First-principles data

Q: What does r2SCAN meta-GGA give for the (1 0 0) face of Li-Cu-Ag compound Li3CuAg4 [I4/mmm, tetragonal]?
A: The work function is 3.71 eV.

Task: estimate the HSE06 hybrid DFT result for the scandium zirconium oxide Sc2Zr3O9 [C2/m, monoclinic].
Answer: theoretical E_gap 3.55 eV

Task: estimate the r²SCAN+U+rVV10 result for the nickel oxide NiO [Fm-3m, cubic].
Answer: site magnetic moment (max.) 1.66 μ_B, magnetization 0.00 T and FM stabilisation energy against the most favourable competing order -113 meV per magnetic atom
In experiments on it, the ordered moment is 1.94 μB (for Ni, at 2 K, by neutron diffraction, on a powder).

Q: What does r2SCAN meta-GGA give for Ba(C2H2O4)(C2O4)·2H2O [C2/c, monoclinic]?
A: The density is 2.69 g cm⁻³, the decomposition energy ΔEd (compound minus competing phases) is 57 meV atom⁻¹ and the atomization energy per atom is 4.93 eV atom⁻¹.

Q: What does r2SCAN meta-GGA give for Gd4Te7 [P2]?
A: The V/N is 30.8 Å^3/atom.

Task: estimate the r2SCAN meta-GGA result for the osmium niobium nitride OsNb15N20 [Cm, monoclinic].
Answer: net magnetization 0.00 μB/atom

Q: What does r2SCAN meta-GGA give for the (1 1 2) face of gadolinium zirconium copper silicide GdZrCu4Si4 [P4/mmm, tetragonal]?
A: The surface energy is 1.48 J m⁻².

Q: What does r2SCAN meta-GGA give for the (1 1 0) face of tungsten manganese boride W2MnB2 [P4/mbm, tetragonal]?
A: The surface energy is 3.57 J m⁻².